First-principles data

With r2SCAN+U, we obtain for Ba2MnGaO5 in Imma a volume per atom of 14.7 Å^3/atom. With r2SCAN+rVV10, we obtain for Ag2CdSnS4 in Pc a volume per atom of 24.2 Å^3/atom. Calculations on CsBe2F5 in P31m with DFT-PBE yield a volume per atom of 16.3 Å^3/atom. Experiment gives CsBe2F5 (P4132) a volume of 15.62 Å³/atom (diffraction). With HSEsol, we obtain for RbBeAuS2 in Fmmm a volume per atom of 23.3 Å^3/atom. With DFT-r2SCAN, we obtain for Ti5AuN2 in Cmmm a volume per atom of 13.4 Å^3/atom. With DFT-r2SCAN, we obtain for Gd2NiSi2 in Cmcm a volume per atom of 20.2 Å^3/atom. With r2SCAN+rVV10, we obtain for TaTl3Po4 in I-43m a volume per atom of 37.1 Å^3/atom. Calculations on Fe11Co3Rh2 in Pm-3m with DFT-r2SCAN yield a volume per atom of 12.0 Å^3/atom. With r2SCAN+U+rVV10, we obtain for CoMoI5 in C2/m a volume per atom of 34.3 Å^3/atom. Calculations on PdS2Cl6 in P-1 with r2SCAN+rVV10 yield a volume per atom of 24.9 Å^3/atom. With DFT-r2SCAN, we obtain for W2Pt4Sb in P4/mmm a volume per atom of 17.3 Å^3/atom. Calculations on ordered Zr0.5Ti2.5Sb in P-4m2 with DFT-PBE yield a volume per atom of 18.6 Å^3/atom.